DFT results

Formula, Symmetry, System, Method, Remark, Result, measured
PbAs₂CSe₅, "P3m1, trigonal", -, PBE, doubtful: the gap is so narrow that the bands may be crossed or inverted, computed band gap 0.11 eV, -
Ga₂AlP₂Sb, "Imm2, orthorhombic", same cell size and shape as Ga₂AlAs₂Sb, PET-MAD-S 1.6 (machine-learned potential), -, lowest optical phonon at the zone centre (negative if imaginary) 78.84 cm⁻¹, -
Ba₃In₂O₆, "I4/mmm, tetragonal", -, HSE06, -, computed smallest direct gap 2.851 eV, -
HfZrTiN₃, "Imm2, orthorhombic", "biaxial ε∥ = -3%, (001) plane", PET-OMAD-S (machine-learned potential), -, volume 10.5 Å³ per atom, -
vacancy-ordered double perovskite cesium tellurium chloride, -, -, PBEsol, -, lattice constant a 10.43 Å; density 3.553 g/cm³; mean distance to the nearest neighbour 2.798 Å; shortest distance from Cl to its first shell of neighbours 2.545 Å; longest distance from Cl to its first shell of neighbours 2.545 Å, "a = 10.445 Å, density 3.51 g/cm³ (cubic)"
InGaO₃, "R3c, rhombohedral", "biaxial ε∥ = +3%, (11-20) plane", PBE, doubtful, hole mass (harmonic mean over directions) 2.296 m_e, -
ThRh2, P63/mmc, -, PET-OMat-S (machine-learned potential), -, volume 19.3 Å³ per atom, volume 18.09 Å³/atom (diffraction)
γ-tungsten trioxide, -, "biaxial ε∥ = +0.8%, (001) plane", PET-OMat-S (machine-learned potential), doubtful, "energy relative to the unstrained cell 2.801 meV/atom; mean in-plane stress, positive in tension 3.450 GPa", -
Bi₃AlO₆, "R3, rhombohedral", -, PBE+D3(BJ), -, computed smallest direct gap 2.546 eV, -
ordered Ge₀.₅Si₀.₅O₂, "P6₃, hexagonal", at 6 GPa, r2SCAN, -, computed smallest direct gap 5.378 eV, -
Zr₃Ge₃N₈, "C2, monoclinic", -, GLLB-SC, -, computed smallest direct gap 3.406 eV, -
GeSi₅, "Cm, monoclinic", "(001) in-plane biaxial strain of +2.4%, no out-of-plane cell relaxation", PBE0@PBE, -, computed band gap 1.59 eV, -